Computed values

* Zn₂CdMgS₄(11-20) in P3m1, d_slab = 7.8 Å: revPBE CBM depth below vacuum 3.50 eV
* VO₂(R), (100) surface plane, d_slab = 4.5 Å: PET-OMat-S (machine-learned potential) surface energy per unit area 1.01 J/m2
* CrGe₂Se₂S in Immm: DFT (LDA) (remark: doubtful: the cell and its end members may not have kept one structure) mixing energy relative to CrGe₂Se₃ and CrGe₂S₃ in the Immm structure 17.21 meV atom⁻¹
* NbTaAsP in Cm: DFT-PBE ΔHf -0.80 eV/atom
* Sn2SSe3 in Cm: PET-OMat-S+D3(BJ) (machine-learned potential) (remark: without LO-TO splitting) highest-frequency Γ mode without LO–TO splitting 286 cm^-1
* Hg₂Cs in Fd-3m, point defect Ba_Cs, substituted fraction x = 1/8: DFT-PBE (remark: doubtful) substitutional energy -0.33 eV
* w-AlN(10-10), d_slab = 16.2 Å: DFT (LDA) ionization potential (IP) 5.87 eV; vs experiment: AlN (P63mc): ionisation energy 9.5 eV (air-exposed epitaxial film, unchanged after sputter and anneal, synchrotron ARUPS)
* BiNaF₆ in Fm-3m, neutral point defect Biᵢ, 32 atoms per supercell: DFT-HSE06 calculated largest Eg near the Fermi energy 3.355 eV, highest spin moment of any atom 0.052 μ_B
* Ta₂ZrC₃ in P-3m1: optB88-vdW density of electronic states g(E) within roughly 0.4 eV on either side of the Fermi level 0.291 states/eV per atom
* InAlN2 in P3m1, (11-20) surface, 5.0 Å film: HSE06@PBE ionization potential (IP) 5.97 eV
* defect stannite Ga₂ZnS₄(101), d_slab = 4.6 Å: DFT-r2SCAN CBM depth below vacuum 4.11 eV
* TaW2Ge2Si4 in Cm, (010) surface, 4.6 Å film: MACE-MPA-0 (machine-learned potential) surface energy per unit area 1.54 J/m2
* GeSiO₄ in P2₁/c: HSE06@PBE calculated largest Eg near the Fermi energy 4.592 eV, calculated electronic gap between occupied and empty levels 4.592 eV
* Pd2As in P-62m, (10-10) surface, 5.8 Å film: PET-MAD-S 1.6 (machine-learned potential) surface energy per unit area 1.02 J/m2
* β-Ag₂Te: DFT-PBEsol calculated electronic gap between occupied and empty levels 0.000 eV
* MoWS₂Se₂ in Pm, freestanding sheet, 1-layer slab: DFT-r2SCAN calculated bandgap 1.78 eV; vs experiment: MoWS2Se2 (alloy, P63/mmc): optical gap 1.74 eV (nanostructure, UV-Vis absorbance)
* ε-TaN(10-10) in P-62m, d_slab = 15.1 Å: DFT-PBE work function φ 3.86 eV; vs experiment: TaN (phase not stated): work function 4.3 eV (film, approximate, gate metal)
* Zr6NiTe2 in P-62m: DFT-r2SCAN density of electronic states g(E) within roughly 0.4 eV on either side of the Fermi level 0.631 states/eV per atom
* CuNbZrLi(010) in Pmm2, d_slab = 19.5 Å: DFT-r2SCAN (remark: doubtful: it includes the strain energy of another functional's geometry) surface energy per unit area 1.44 J/m2
* 3R-ZrCl₂ in R3m, freestanding sheet, N = 3 layers: HSE06@PBE calculated bandgap 1.40 eV
* ReSSe in R3m, sheet, 2 layers: PBE+D3(BJ) density of electronic states g(E) within roughly 0.2 eV on either side of the Fermi level 0.685 states/eV per atom
* Au₂LiKS₂(010) in Amm2, d_slab = 14.7 Å: HSE06@PBE (remark: doubtful: the cells may differ in a second way, such as a distortion that only some of them made, so their differences needn't come from the stated change) calculated bandgap 2.48 eV
* Al₂GaSb₃, thin (11-20)-oriented layer, t_film ≈ 9 Å, surface ∥ parent {110}_cubic: DFT-PBEsol ionization potential (IP) 4.77 eV
* In3Ga3P5As in P3m1, neutral As-on-Ga antisite (site 1 of 3), 36-atom cell, from the pure elements: PET-OMAD-S+D3(BJ) (machine-learned potential) formation energy E_f 1.97 eV
* Cu₂Pt(11-20) in P-3m1, d_slab = 4.0 Å: LDA (VWN) (remark: doubtful: it includes the strain energy of another functional's geometry) surface energy per unit area 2.33 J/m2
* Zn₃MgS₄(11-20) in P3m1, d_slab = 9.6 Å: PBE+D3(BJ) ionization potential (IP) 6.12 eV
* VTaC₂(110) in P4/mmm, d_slab = 4.4 Å: DFT-PBEsol (remark: doubtful: it includes the strain energy of another functional's geometry) surface energy per unit area 1.96 J/m2
* Mo2SSeTe2 in P3m1, Bi substituting for S, 1 in 4: PBE+D3(BJ) substitutional energy 2.09 eV
* demicheleite-(Br) (BiSBr) in Pnma: PBE+D3(BJ) lattice parameter a 8.153 Å, b-axis lattice constant 4.054 Å, c 9.730 Å, calculated density 6.629 g/cm^3, mean nearest-neighbor separation 2.769 Å, mean interatomic distance between bromine and its 2 nearest neighbouring atoms 3.046 Å; vs experiment: a = 8.02, b = 4.01, c = 9.7 Å (diffraction, on the paper's own axes), density 6.83 g/cm³ (298 K, X-ray)
* TaTi₂HfSi₈ in Pm, point defect Pb_Ti (site 2 of 2), substituted fraction x = 1/4: optB88-vdW (remark: doubtful: it includes the strain energy of another functional's geometry) substitutional energy 5.65 eV
* CaLi₂SiO₄(100) in I-42m, d_slab = 5.0 Å: DFT-PBEsol calculated direct band gap 3.567 eV
* zinc blende SiGe: DFT-HSE06 calculated bandgap 1.16 eV; vs experiment: Si0.5Ge0.5 (alloy, amorphous): optical gap 1.43 eV (film, hydrogenated a-Si,Ge:H, about 50 at.% Ge, magnetron sputtered, Tauc plot)